Task: estimate the PBE result for wurtzite magnesium selenide (+2% biaxial strain in the (0001) plane).
Answer: volume 28 A^3/atom

Task: estimate the PBEsol result for delta-titanium hydride (space group Fm-3m) (at 2 GPa).
Answer: volume 7 A^3/atom
In the lab, TiH2 (Fm-3m) at ambient pressure shows a volume of 7.42 Å³/atom (diffraction).

Q: What does r2SCAN give for NaZnAs (space group F-43m)?
A: The volume is 20 A^3/atom.

Task: estimate the PET-OMat-S (machine-learned potential) result for B2AsSb (space group P-4m2) (at 4 GPa).
Answer: volume 16 A^3/atom

Task: estimate the r2SCAN result for InBNAs (space group R3m).
Answer: volume 14 A^3/atom

Task: estimate the r2SCAN result for hcp Ag (space group P63/mmc).
Answer: volume 17 A^3/atom
When it is measured, the volume is 17.81 Å³/atom (diffraction).

Q: What does PBEsol give for TiTaMoAl5 (space group P4/mmm)?
A: The volume is 16 A^3/atom.

Q: What does PBEsol give for zinc blende gallium arsenide (at 2 GPa)?
A: The volume is 22 A^3/atom.
In experiments on GaAs (F-43m) at ambient pressure, the volume is 22.59 Å³/atom (diffraction).

Task: estimate the MACE-MPA-0 (machine-learned potential) result for HfTiNbN3 (space group I4mm).
Answer: volume 11 A^3/atom

Task: estimate the PET-OMat-S (machine-learned potential) result for CuAu-ordered Ga0.5Al0.5N (+1.6% biaxial strain in the (001) plane).
Answer: volume 11 A^3/atom

Task: estimate the WC result for hexagonal diamond Si (space group P63/mmc) (+3% biaxial strain in the (10-10) plane).
Answer: volume 21 A^3/atom
Experimentally, unstrained Si (Fd-3m) has a volume of 20.02 Å³/atom (298 K, diffraction).

Q: What does SCAN give for rock salt titanium carbide?
A: The volume is 10 A^3/atom.
When it is measured, the volume is 10.13 Å³/atom (diffraction).

Task: estimate the SevenNet-l3i5 (machine-learned potential) result for Nb3Ir (space group Pm-3n).
Answer: volume 17 A^3/atom
Experiment gives it a volume of 16.89 Å³/atom (diffraction).

Task: estimate the PBEsol result for TaTiAl6 (space group Cmmm).
Answer: volume 16 A^3/atom

Task: estimate the PET-OMAD-S (machine-learned potential) result for hexagonal silver oxide.
Answer: volume 14 A^3/atom
Experimentally, Ag2O (Pn-3m) has a volume of 17.50 Å³/atom (diffraction).

Q: What does rVV10 give for zinc blende aluminum arsenide?
A: The volume is 24 A^3/atom.
In experiments on it, the volume is 22.67 Å³/atom (diffraction).

Q: What does PET-MAD-S 1.6 (machine-learned potential) give for hexagonal lanthanum oxide (at 5 GPa)?
A: The volume is 16 A^3/atom.
In the lab, La2O3 (Ia-3) at ambient pressure shows a volume of 18.62 Å³/atom (diffraction).

Q: What does r2SCAN give for hcp zinc?
A: The volume is 15 A^3/atom.
Experimentally, it has a volume of 15.21 Å³/atom (diffraction).

Q: What does SCAN give for B1 zirconium carbide (at 8 GPa)?
A: The volume is 13 A^3/atom.
Measurements on ZrC (Fm-3m) at ambient pressure find a volume of 12.98 Å³/atom (298 K, diffraction).

Task: estimate the PBEsol result for cadmoselite (cadmium selenide) (at 1 GPa).
Answer: volume 28 A^3/atom
In the lab, CdSe (P63mc) at ambient pressure shows a volume of 28.05 Å³/atom (diffraction).

Q: What does PBEsol give for antifluorite Li2Se (space group Fm-3m) (-1% uniaxial strain along [111])?
A: The volume is 17 A^3/atom.
When unstrained Li2Se (Fm-3m) is measured, the volume is 18.05 Å³/atom (diffraction).

Q: What does PET-OMat-S (machine-learned potential) give for palladium trifluoride (space group R-3c)?
A: The volume is 14 A^3/atom.
When it is measured, the volume is 12.78 Å³/atom (diffraction).

Task: estimate the PBEsol result for CaZn5 (space group P6/mmm).
Answer: volume 17 A^3/atom

Q: What does PBE give for NaCl-type tin selenide?
A: The volume is 28 A^3/atom.
Measurements on it find a volume of 27.27 Å³/atom (diffraction).

Q: What does LDA give for CaLa (space group P4/mmm)?
A: The volume is 35 A^3/atom.

Task: estimate the PBE result for HfRuPtSi2 (space group I-4m2).
Answer: volume 16 A^3/atom

Q: What does r2SCAN give for SrMg3O4 (space group Pm-3m)?
A: The volume is 12 A^3/atom.

Q: What does PBE give for Pt2Al3 (space group P-3m1)?
A: The volume is 16 A^3/atom.

Task: estimate the PET-OMAD-S (machine-learned potential) result for Ru2RhAl3 (space group P-3m1).
Answer: volume 13 A^3/atom

Q: What does LAK give for BaAuSF (space group P4/nmm)?
A: The volume is 22 A^3/atom.

Task: estimate the PET-OMAD-S (machine-learned potential) result for β-lanthanum.
Answer: volume 34 A^3/atom
Experiment gives it a volume of 37.30 Å³/atom (diffraction).

Task: estimate the PBEsol result for zinc blende cadmium sulfide (space group F-43m) (-1% biaxial strain in the (111) plane).
Answer: volume 25 A^3/atom
Experiment gives unstrained CdS (F-43m) a volume of 24.81 Å³/atom (diffraction).